DFT results

fcc palladium
functional: DFT-LDA
volume: 14.2 Å³ per atom
observed: volume 14.75 Å³/atom (diffraction)

WMoS$_{2}$Se$_{2}$ (P3m1, #156), (0001) biaxial strain, ε = +4.5%
functional: PBE+D3(BJ)
volume: 19.9 Å³ per atom